## brookite titanium dioxide
PBE results
remark: doubtful: it includes the strain energy of another functional's geometry
ΔHf: -3.0 eV/atom
measured: formation enthalpy -941.8 kJ/mol (brookite, 298 K)

## In8Te2Se5S, sheet, +3% uniaxial strain in its plane, at right angles to a shortest lattice vector, other dimensions held
PBEsol results
harmonic mean of the directional hole effective masses: 3.734 m0
elastic strain energy: 4.863 meV per atom
in-plane uniaxial stress (+ tensile, − compressive): 1.466 N/m

## vacancy-ordered double perovskite cesium hexachlorotitanate
WC results
CBM effective mass: 2.43 m0

## TiWO5 (Pm), at 7.5 GPa
AM05 results
calculated lowest direct bandgap: 1.500 eV

## TiTaMoCo₉ (#99)
EAM (force field) results
remark: without LO-TO splitting
highest optical phonon frequency at Γ: 321 cm⁻¹

## TaVO5 (Pm)
GW (G0W0 from PBEsol) results
calculated lowest direct bandgap: 2.694 eV

## molybdenum mononitride (MoN) (#194), (101̄0) biaxial strain, ε = +0.8%
PBE results
density of electronic states g(E) within roughly 0.2 eV on either side of the Fermi level: 0.407 states/eV per atom
elastic strain energy: 2.959 meV per atom
average of the two in-plane principal stresses (tension taken as positive): 5.769 GPa

## Sc₃GaAl₂N₆ (#38), (100) biaxial strain, ε = -2.4%
PBEsol results
harmonic mean of the directional hole effective masses: 0.400 m0
elastic strain energy: 17.54 meV per atom
average of the two in-plane principal stresses (tension taken as positive): -10.31 GPa

## Hf₆C₅ (#12)
PBEsol results
density of electronic states g(E) within roughly 0.4 eV on either side of the Fermi level: 0.227 states/eV per atom

## C49 titanium disilicide, uniaxial [010] strain of -1%
PET-OMat-S (machine-learned potential) results
cell volume per atom: 14 Å³/atom
measured: unstrained TiSi2 (Fddd): volume 14.14 Å³/atom (diffraction)

## Cu₄Al₃ (#12), biaxially strained by +2% in the (001) plane, cell otherwise fixed
r2SCAN results
mean distance to the closest neighbouring atom: 2.576 Å
shortest Cu–neighbor distance in the first coordination shell: 2.545 Å
d_max from Cu to its first coordination shell: 2.793 Å

## Pb₂NbZrO₆ (#123)
r²SCAN+rVV10 results
density of electronic states g(E) within roughly 0.2 eV on either side of the Fermi level: 0.375 states/eV per atom

## boron nitride (BN) (#42), under uniaxial strain of -3% in the [010] direction, other dimensions fixed
LDA results
CBM effective mass: 0.45 m0

## TiZrO4 (Cmmm), on the lattice of HfZrO4
GW (G0W0 from PBE) results
calculated lowest direct bandgap: 3.349 eV
measured: unstrained TiZrO4 (alloy, Pbcn): band gap 3.65 eV (diffuse reflectance at room temperature)

## anti-La2O3-type Mg₃Sb₂
PBEsol results
remark: doubtful: the gap is so narrow that the bands may be inverted
CBM effective mass: 0.29 m0

## nickel disilicide (NiSi₂) (#225), uniaxial [111] strain of +1%
LDA results
density of electronic states g(E) within roughly 0.2 eV on either side of the Fermi level: 0.288 states/eV per atom
average Fermi velocity: 6.690 10⁵ m/s
elastic strain energy: 0.922 meV per atom
uniaxial stress (tension positive): 2.228 GPa

## HMnO2 (Pnma), started as Pmc21
PBEsol results
remark: not the ground state
cell volume per atom: 9 Å³/atom
measured: volume 8.72 Å³/atom (diffraction)

## AlB2-type MgB2 (P6/mmm)
PBE results
remark: without LO-TO splitting
highest optical phonon frequency at Γ: 689 cm⁻¹

## TaGeSi (Fdd2)
SCAN results
density of electronic states g(E) within roughly 0.2 eV on either side of the Fermi level: 0.268 states/eV per atom

## LiHTaNbO₆ (#146)
PBEsol results
crystal density: 6.549 g/cc
mean distance to the closest neighbouring atom: 1.755 Å
lattice parameter a: 4.850 Å
c lattice constant: 14.11 Å
avg. NN distance at the H site (6 neighbors): 2.166 Å

## Ga₂AlP₃ (#119)
PBEsol results
ΔHf: -0.5 eV/atom

## CdZnSnGeO₆ (#146)
PBEsol results
remark: without LO-TO splitting
highest optical phonon frequency at Γ: 634 cm⁻¹

## Si (C2/m)
GW (G0W0 from PBE) results
calculated E_gap: 0.7 eV
measured: Si (diamond structure, Fd-3m): band gap 1.1 eV (0 K)

## TiGe₃O₈ (#47), lattice parameters set to SnGe₃O₈ values
SCAN results
calculated lowest direct bandgap: 1.255 eV